| crystal | space group | system | method | result | observed |
|---|---|---|---|---|---|
| InPbIO6 | P312, No. 149 | - | DFT (r2SCAN) | second-order elastic constant C13 57.28 GPa; second-order elastic constant C33 95.77 GPa; second-order elastic constant C44 37.47 GPa; Hill-averaged Poisson ratio 0.326; v_L (polycrystal) 4.641 km/s; shear sound speed (polycrystalline) 2.356 km/s | - |
| LaSb2O4Cl | P4/mmm, No. 123 | - | DFT (PBEsol) | second-order elastic constant C13 35.06 GPa; second-order elastic constant C33 100.8 GPa; second-order elastic constant C44 13.68 GPa; Hill-averaged Poisson ratio 0.314 | - |
| BeZn4S3Se2 | R3m | - | DFT (PBEsol) | second-order elastic constant C13 44.56 GPa; second-order elastic constant C33 147.1 GPa; second-order elastic constant C44 29.69 GPa; Hill-averaged Poisson ratio 0.304; v_L (polycrystal) 5.169 km/s; shear sound speed (polycrystalline) 2.744 km/s | - |
| Mg3Cd2BeSe6 | P3m1 | - | DFT (PBEsol) | second-order elastic constant C13 38.79 GPa; second-order elastic constant C33 92.56 GPa; second-order elastic constant C44 13.15 GPa; Hill-averaged Poisson ratio 0.370; v_L (polycrystal) 4.094 km/s; shear sound speed (polycrystalline) 1.859 km/s | - |
| Mn2Pd3Ge | P-3m1, No. 164 | at a pressure of 6 GPa | DFT (r2SCAN) | second-order elastic constant C13 119.3 GPa; second-order elastic constant C33 294.6 GPa; second-order elastic constant C44 28.82 GPa; largest single-site spin moment (m_max) 4.190 Bohr magnetons; Hill-averaged Poisson ratio 0.413; v_L (polycrystal) 4.781 km/s | - |
| CrMoC2 | P-6m2, No. 187 | - | HSEsol | second-order elastic constant C13 207.6 GPa; second-order elastic constant C33 961.9 GPa; second-order elastic constant C44 309.6 GPa; Hill-averaged Poisson ratio 0.222; v_L (polycrystal) 9.852 km/s; shear sound speed (polycrystalline) 5.892 km/s | - |
| hexagonal close-packed lanthanum metal | - | - | DFT (r2SCAN) | second-order elastic constant C13 16.19 GPa; second-order elastic constant C33 46.57 GPa; second-order elastic constant C44 7.40 GPa; Hill-averaged Poisson ratio 0.312; v_L (polycrystal) 2.521 km/s; shear sound speed (polycrystalline) 1.317 km/s | La (A3 (hexagonal), P63/mmc): Poisson's ratio 0.288; La (hexagonal, P63/mmc): longitudinal speed of sound 2770 m/s, or 2.77 km/s (293 K); La (α, P63/mmc): transverse speed of sound 1540 m/s |
| U2AsN2 | P-3m1, No. 164 | - | DFT (PBEsol) | second-order elastic constant C13 80.24 GPa; second-order elastic constant C33 244.5 GPa; second-order elastic constant C44 111.9 GPa; largest single-site spin moment (m_max) 1.038 Bohr magnetons; Hill-averaged Poisson ratio 0.251; v_L (polycrystal) 4.756 km/s | ordered moment 1.6 μB (for U, at 4 K, by neutron diffraction) |
| LaMnNP | P4/nmm, No. 129 | - | DFT (PBEsol) | second-order elastic constant C13 111.4 GPa; second-order elastic constant C33 279.6 GPa; second-order elastic constant C44 86.23 GPa; largest single-site spin moment (m_max) 1.444 Bohr magnetons; magneto-crystalline anisotropy energy per atom (positive values indicate an easy axis) 0.109 meV atom⁻¹; magneto-crystalline anisotropy energy (MAE) per volume (positive values favour an easy axis) 1.206 MJ/m³ | - |
| Mn2Pd4InPb | R-3m, No. 166 | - | DFT (PBEsol) | second-order elastic constant C13 97.71 GPa; second-order elastic constant C33 211.5 GPa; second-order elastic constant C44 27.05 GPa; largest single-site spin moment (m_max) 3.985 Bohr magnetons; Hill-averaged Poisson ratio 0.408; v_L (polycrystal) 3.998 km/s | - |
| NaScTe2 | P6_3/mmc, No. 194 | - | DFT (PBEsol) | second-order elastic constant C13 20.63 GPa; second-order elastic constant C33 58.75 GPa; second-order elastic constant C44 10.76 GPa; Hill-averaged Poisson ratio 0.297; v_L (polycrystal) 3.501 km/s; shear sound speed (polycrystalline) 1.881 km/s | - |
| CaBi2S4 | R-3m, No. 166 | - | r2SCAN+D3(BJ) | second-order elastic constant C13 20.97 GPa; second-order elastic constant C33 43.27 GPa; second-order elastic constant C44 19.67 GPa; Hill-averaged Poisson ratio 0.246 | - |
| Cd3ZnSe4 | R3m | - | DFT (r2SCAN) | second-order elastic constant C13 37.81 GPa; second-order elastic constant C33 93.10 GPa; second-order elastic constant C44 14.69 GPa; Hill-averaged Poisson ratio 0.355; v_L (polycrystal) 3.744 km/s; shear sound speed (polycrystalline) 1.773 km/s | - |
| PbSbAsO6 | P312, No. 149 | - | DFT (PBEsol) | second-order elastic constant C13 63.51 GPa; second-order elastic constant C33 120.3 GPa; second-order elastic constant C44 42.81 GPa; Hill-averaged Poisson ratio 0.304; v_L (polycrystal) 5.172 km/s; shear sound speed (polycrystalline) 2.743 km/s | - |
| CuCrTe2 | R-3m, No. 166 | - | DFT (r2SCAN) | second-order elastic constant C13 34.23 GPa; second-order elastic constant C33 182.6 GPa; second-order elastic constant C44 2.84 GPa; largest single-site spin moment (m_max) 3.276 Bohr magnetons; Hill-averaged Poisson ratio 0.378 | - |
| RbYbSe2 | P63/mmc | - | DFT (PBEsol) | second-order elastic constant C13 23.17 GPa; second-order elastic constant C33 75.00 GPa; second-order elastic constant C44 25.11 GPa; Hill-averaged Poisson ratio 0.244; v_L (polycrystal) 3.509 km/s; shear sound speed (polycrystalline) 2.041 km/s | - |